First-principles data

According to MACE-MPA-0 (machine-learned potential), ordered Hf0.75Zr0.25O2 in Cmmm, #65 (P = 5 GPa) has a volume of 10.8 Å³/atom. According to PBE, Ga2CS in R3m, #160 (-2% uniaxial deformation along [0001]) has a lowest optical phonon at the zone centre (negative if imaginary) of 101.3 cm⁻¹. At the PET-MAD-S 1.6 (machine-learned potential) level, BaCaAu2Si2 in Pmm2, #25 shows a formation energy of -0.65 eV/atom. According to PBEsol, Ru2MnPt3Ni2 in Cmmm has a formation energy of 0.02 eV/atom. At the SevenNet-0 (machine-learned potential) level, marcasite iron ditelluride shows a volume of 21.3 Å³/atom. Experimentally, FeTe2 (Pnnm) has a volume of 21.44 Å³/atom (diffraction). At the SCAN level, GaBP2 in P3m1, #156 shows a volume of 15.9 Å³/atom. At the revPBE level, KNbO3 in Pm-3m shows a formation energy of -2.43 eV/atom. In experiments on KNbO3 (orthorhombic perovskite, Amm2), the formation enthalpy is -1336 kJ/mol (powder, 298 K, oxide melt solution calorimetry with thermochemical cycle). At the PET-MAD-S 1.6 (machine-learned potential) level, trigonal magnesium antimonide shows a lowest optical phonon at the zone centre (negative if imaginary) of 78.12 cm⁻¹. According to BLYP, a nanosheet of YSb3Te6 (remark: doubtful: it includes the strain energy of another functional's geometry) has a formation energy of -0.40 eV/atom. According to PW91, selenium in P3_121, #152 (P = 4.5 GPa) (remark: doubtful: it includes the strain energy of another functional's geometry) has an enthalpy relative to the C2/m structure of -76.84 meV/atom. According to MACE-MPA-0 (machine-learned potential), Nb3V3Sn2 in R32, #155 (biaxially strained by +1.6% in the (0001) plane) has a volume of 17.7 Å³/atom. At the PET-OMat-S (machine-learned potential) level, CdCuO2 in P3m1, #156 (remark: without LO-TO splitting) shows a highest zone-center phonon frequency of 548 cm-1. At the PET-OMAD-S+D3(BJ) (machine-learned potential) level, BaZn2As2 in Pnma, #62 (-1.5% uniaxial deformation along [100]) shows a volume of 21.4 Å³/atom. In experiments on unstrained BaZn2As2 (Pnma), the volume is 23.19 Å³/atom (diffraction). According to PW91, a nanosheet of LiCuBr2 has a computed smallest direct gap of 2.309 eV. At the r²SCAN level, hexagonal close-packed iridium shows a longitudinal speed of sound in a polycrystal of 5.115 km/s, a transverse speed of sound in a polycrystal of 2.634 km/s and an elastic Debye temperature of 361.3 K. As measured, Ir (Fm-3m) has a Debye temperature of 420 K (calorimetric, limit T to 0 K). As measured, Ir (fcc, Fm-3m) has a longitudinal speed of sound of 5380 m/s (293 K) and a transverse speed of sound of 3.05 km/s. According to GW (G0W0 from PBE), 4H-silicon carbide (biaxially strained by +2.4% in the (0001) plane) has a computed band gap of 2.87 eV. In experiments on unstrained SiC (4H, P63mc), the band gap is 3.2 eV (298 K). According to r²SCAN, lanthanum aluminate in I4/mcm, #140 (remark: doubtful: it includes the strain energy of another functional's geometry) has an energy relative to the Pm-3m structure of -1.69 meV/atom. At the optB88-vdW level, a nanosheet of tin diselenide (in the ZrSe2 lattice) shows a computed band gap of 0.63 eV. According to CHGNet 0.3.0 (machine-learned potential), Li8VO6 in R-3, #148 (biaxially strained by +0.75% in the (0001) plane) has a volume of 8.6 Å³/atom. According to PET-OMat-S (machine-learned potential), tetragonal SRO in I4/mcm, #140 (+1% uniaxial deformation along [110]) has a volume of 12.5 Å³/atom. Experimentally, unstrained SrRuO3 (Pnma) has a volume of 12.08 Å³/atom (diffraction). At the PBEsol level, LuVS4 in I41/amd (-1% uniaxial strain along [110]) shows a volume of 22.3 Å³/atom. At the r²SCAN level, Ti4Pt3NiGe4 in R3m (+3% biaxial strain in the (0001) plane, other dimensions held) shows a mean distance to the nearest neighbour of 2.555 Å, a shortest distance from Ni to its first shell of neighbours of 2.436 Å and a longest distance from Ni to its first shell of neighbours of 2.582 Å. According to PBE, wurtzite zinc oxide (in the MgO lattice) has a mean electron effective mass of 0.15 m_e. Measurements on unstrained ZnO (P63mc) find an electron mass of 0.24 mₑ. At the SevenNet-l3i5 (machine-learned potential) level, La5ScO9 in P3m1, #156 shows a volume of 15.8 Å³/atom.